DFT results

AuLiSb [F-43m] (-1.5% [110] uniaxial strain) was studied in DFT-LDA, where its average volume per atom equals 20 Å³ per atom.

3C-SiC (-2.4% [001] uniaxial strain) was studied in MACE-MPA-0 (machine-learned potential) (remark: without LO-TO splitting), where its highest optical phonon frequency at Γ equals 751 cm⁻¹. When unstrained SiC (3C (zinc blende), F-43m) is measured, the highest zone-centre phonon is 797.5 cm⁻¹ (292 K, FTIR reflectance).

Within PET-OMAD-S (machine-learned potential), W3TaN4 [Amm2] is found to have an E_form of -0.6 eV/atom.

V3C2F [P-4m2] ((001)-plane biaxial strain: -2.4%) was studied in GGA-PBE, where its net magnetization equals 0.2 Bohr magnetons per atom.

Within r²SCAN, BiNi2LiO4 [C2/m] is found to have a maximum site-projected spin moment of 1.560 μB.

tetragonal Mn2Sb was studied in GGA-PBEsol, where its net magnetization equals 0.0 Bohr magnetons per atom. Measurements on it find a saturation moment per atom of 0.627 μB (tetragonal).

Within PET-OMAD-S (machine-learned potential), In3B3N5As [P3m1] (remark: without LO-TO splitting) is found to have a highest optical phonon frequency at Γ of 1143 cm⁻¹.

WP2 [Pa-3] was studied in r²SCAN, where its average volume per atom equals 17 Å³ per atom. In experiments on WP2 (Cmc21), the volume is 14.64 Å³/atom (diffraction).

SnHfO4 [P2/c] was studied in GGA-PBEsol, where its ρ_calc equals 7.233 g/cm^3, its mean nearest-neighbour (NN) spacing equals 2.047 angstrom, its cell parameter a equals 5.631 angstrom, its lattice constant b equals 5.628 angstrom, its length of lattice vector c equals 5.966 angstrom and its β (conventional cell) equals 118.7 deg.

Within MACE-MPA-0 (machine-learned potential), BaMgPCl [P4/nmm] is found to have a second-order elastic constant C11 of 52.87 GPa, a second-order elastic constant C12 of 63.56 GPa, a second-order elastic constant C13 of 25.07 GPa, a second-order elastic constant C33 of 82.20 GPa and a second-order elastic constant C44 of 9.34 GPa.

Within HSE06@PBE, Al2BiLaO6 [P4_2/mcm] is found to have a theoretical band gap Eg of 4.2 eV.

Ga2Zr3 [P4/mbm] ((001)-plane biaxial strain: +1.5%) was studied in GGA-PBEsol (remark: doubtful), where its ΔE vs. the undeformed cell equals 2.423 meV per atom.

Within PBE+D3(BJ), B2NP [Pmm2] is found to have an E_form of -0.2 eV/atom.

HfTi3N4 [P4/mmm] was studied in GGA-PBE, where its density of states N(E) averaged over approximately EF ± 0.2 eV equals 0.425 states/eV per atom.

Within Tersoff (force field), ordered Si0.5Ge0.5 [P-3m1] (remark: without LO-TO splitting) is found to have a highest optical phonon frequency at Γ of 515 cm⁻¹. As measured, Si0.5Ge0.5 (diamond-type random alloy, Fd-3m) has a highest zone-centre phonon of 490 cm⁻¹ (film, 300 K, Raman scattering).

AuPt [R-3m] was studied in GGA-PBE, where its second-order elastic constant C13 equals 133.6 GPa, its second-order elastic constant C33 equals 243.4 GPa and its second-order elastic constant C44 equals 25.21 GPa.

Al2B3N3P2 [Cm] (10 GPa) was studied in GGA-PBE, where its hole effective mass (harmonic mean over directions) equals 0.442 m_e.

BiLuNaI [P4/mmm] was studied in rev-vdW-DF2 (remark: doubtful: it includes the strain energy of another functional's geometry), where its E_form equals -1.0 eV/atom.

Al6P3As2Sb [Cm] was studied in r²SCAN, where its E_form equals -0.6 eV/atom.

Within GGA-PBE, CoCdTe2 [P-4m2] (fixed CdMnTe2 cell) is found to have a mean nearest-neighbour (NN) spacing of 2.729 angstrom and a mean distance d_avg of the 4 nearest atoms from the Co site of 2.663 angstrom.

Within PET-OMat-S (machine-learned potential), GdRu4Ga8 [I4/mmm] is found to have a bulk modulus of 128 GPa.

Within GGA-PBE, BiPb2ScO6 [Fm-3m] is found to have a CBM effective mass of 0.45 m_e.

rock-salt TlI ((001)-plane biaxial strain: +0.5%) was studied in GGA-PBE, where its average volume per atom equals 46 Å³ per atom. Experimentally, unstrained TlI (Pm-3m) has a volume of 36.99 Å³/atom (diffraction).

Within PET-OMat-S+D3(BJ) (machine-learned potential), ZrSi3O8 [Pmmm] is found to have an average volume per atom of 9 Å³ per atom.